PBEsol run on ordered In0.2Ga0.8N (I-4) finished: transverse sound velocity v_t of the polycrystalline aggregate = 3.808 km s⁻¹, Debye temperature from elastic constants = 550.1 K
GFN1-xTB (tight binding) run on wurtzite InN (P63mc), +1.5% uniaxial strain along [1-100], other dimensions held finished: softest optical mode frequency at q = 0 (negative if unstable) = 68.00 cm^-1
LDA run on beta-InSe finished: mean atomic volume = 28.1 A^3/atom
AM05 run on PbCaZr2O6 (P4/mmm) finished: calculated E_g^dir = 2.903 eV
LDA run on Sn2InTaO6 (P4/mmm) finished: mean atomic volume = 13.3 A^3/atom
PBEsol run on WSSe, sheet, -0.5% biaxial strain in its plane finished: EA = 3.63 eV
PBE+U run on Sr2CoZn2F10 (C2/m) finished: E_f = -3.16 eV per atom
r2SCAN+rVV10 run on ZrWO5 (Pmc21), on the lattice of TiWO5 finished: calculated bandgap = 1.44 eV
PET-OMat-S (machine-learned potential) run on NiCdGa4Bi4 (C222), at 1.5 GPa finished: mean atomic volume = 24.8 A^3/atom
PET-OMAD-S+D3(BJ) (machine-learned potential) run on ordered GaP0.4As0.4Sb0.2 (Cm) finished: softest optical mode frequency at q = 0 (negative if unstable) = 53.63 cm^-1
PBE+D3(BJ) run on V2S2SeTe (P3m1), on the lattice of Mo2S2SeTe finished: mean nearest-neighbour distance = 2.442 Å, mean V-site bond distance (CN = 6) = 2.474 Å
r2SCAN+D3(BJ) run on AlB2N3 (P-6m2) finished: mean atomic volume = 10.9 A^3/atom
PBEsol run on FePtPd2 (Fm-3m), at 4 GPa finished: mean atomic volume = 14.1 A^3/atom
PBEsol run on YH3O3 (P63) finished: static ε_r = 16.5
PBE run on ordered In0.75Ga0.25N (Pm), -1.5% biaxial strain in the (001) plane finished: energy relative to the unstrained structure = 5.096 meV atom⁻¹, half-trace of the in-plane stress tensor (compression negative) = -3.551 GPa
PBE run on Ti2AlC MAX phase, at 12 GPa finished: softest optical mode frequency at q = 0 (negative if unstable) = 107.2 cm^-1
PET-OMat-S+D3(BJ) (machine-learned potential) run on Hf3N4 (Fd-3m) finished: mean atomic volume = 13.1 A^3/atom [expt.: Hf3N4 (I-43d): volume = 10.75 Å³/atom (diffraction)]
PBEsol run on L12 Ni3Fe (Pm-3m) finished: Debye temperature from elastic constants = 528.4 K [expt.: Ni3Fe (phase not stated): Debye temperature = 400 K (calorimetric, approximate value, specific heat)]
PBE run on Mn6Pt5Co (Pmmm) finished: calculated bandgap = 0.00 eV
Vashishta (force field) run on 2H-SiC, -0.75% biaxial strain in the (0001) plane finished: softest optical mode frequency at q = 0 (negative if unstable) = 259.9 cm^-1
PBE run on tetrataenite (NiFe), started as Cmmm finished: density of electronic states g(E) within roughly 0.2 eV on either side of the Fermi level = 0.620 states/eV per atom, average Fermi velocity = 4.704 10⁵ m/s, spin polarization near the Fermi level = -28.61 %, largest on-site spin moment = 2.561 μ_B [expt.: Fe0.5Ni0.5 (alloy, Fm-3m): ordered moment = 2.54 μB (single crystal, for Fe, 300 K, disordered, neutron scattering)]
revTPSS run on cubic perovskite PbSnO3, at 4 GPa finished: calculated bandgap = 2.00 eV [expt.: PbSnO3 (Fd-3m) at ambient pressure: band gap = 2.8 eV (powder, UV-vis diffuse reflectance)]
GFN1-xTB (tight binding) run on wurtzite CuCl, -1% biaxial strain in the (0001) plane finished: mean atomic volume = 20.7 A^3/atom [expt.: unstrained CuCl (P63mc): volume = 21.25 Å³/atom (diffraction)]
LDA run on Sc2GeSiO7 (Cm), +1.6% biaxial strain in the (001) plane, other dimensions held (remark: doubtful: it includes the strain energy of another functional's geometry) finished: energy relative to the unstrained structure = 16.86 meV atom⁻¹